First-principles data

| Crystal | Symmetry | System | Functional | Remark | Result | expt. |
|---|---|---|---|---|---|---|
| Ga3P2Sb | I-4m2 | - | TASK | - | electron band mass 0.21 m0 | - |
| hexagonal niobium monocarbide | P-6m2 | - | PBEsol | - | B0 287 GPa | NbC (Fm-3m): bulk modulus 296 GPa |
| trigonal Zn2STe | P3m1 | -2% biaxial strain in the (0001) plane | PBEsol | - | atomic volume 22.8 Å³ per atom | - |
| trigonal Sc2GaN3 | P-3m1 | - | HSE06 | - | theoretical lowest direct band-gap energy E_dir 3.138 eV | - |
| zinc-blende indium phosphide | F-43m | -1% uniaxial strain along [111] | PBEsol | - | atomic volume 25.2 Å³ per atom | unstrained InP (F-43m): volume 25.41 Å³/atom (diffraction) |
| cubic Na7LiO4 | P-43m | - | PBE | - | atomic volume 13.9 Å³ per atom | - |
| cubic triniobium tin | - | - | WC | - | N(E) within ~0.2 eV of EF 1.475 states/eV per atom | - |
| cubic AgZnP | F-43m | - | PBEsol | - | lowest ω_opt(Γ) (< 0 if imaginary) 114.9 1/cm | - |
| cubic zinc oxide | F-43m | +1.5% biaxial strain in the (111) plane | RPBE | - | atomic volume 13.0 Å³ per atom | unstrained ZnO (P63mc): volume 11.80 Å³/atom (diffraction) |
| hexagonal zinc telluride | P63mc | - | HSE06@PBE | - | theoretical lowest direct band-gap energy E_dir 2.226 eV | ZnTe (P63mc): band gap 2.3 eV (nanostructure, micro-photoluminescence of single nanowires at room temperature) |
| cubic TaWNb2 | Fm-3m | - | PBEsol | without LO-TO splitting | highest optical phonon frequency at Γ 221 1/cm | - |
| zinc-blende ZnSe | F-43m | - | PBE | - | atomic volume 23.5 Å³ per atom | volume 22.55 Å³/atom (diffraction) |
| trigonal YAlN2 | P3m1 | -3% biaxial strain in the (0001) plane | PBEsol | - | hole effective mass (harmonic mean over directions) 1.038 m0; arithmetic mean of the Voigt and Reuss shear moduli 30.54 GPa; modulus of elasticity (Hill average) 85.88 GPa; C11 224.7 GPa; C12 99.90 GPa | - |
| rhombohedral germanium telluride | - | at 2 GPa | PBE | - | theoretical lowest direct band-gap energy E_dir 0.569 eV | - |
| tetragonal Al2PAs | P-4m2 | - | PBEsol | - | unit cell dimension a 3.941 Å; unit-cell parameter c 5.570 Å; ρ 3.069 g/cm^3; mean nearest-neighbor separation 2.399 Å; shortest bond length from P to its first coordination sphere 2.385 Å; longest P bond length in the first coordination shell 2.385 Å | - |
| zinc-blende magnesium selenide | F-43m | - | HSE06@PBE | - | theoretical lowest direct band-gap energy E_dir 3.564 eV | band gap 4.0 eV (zincblende) |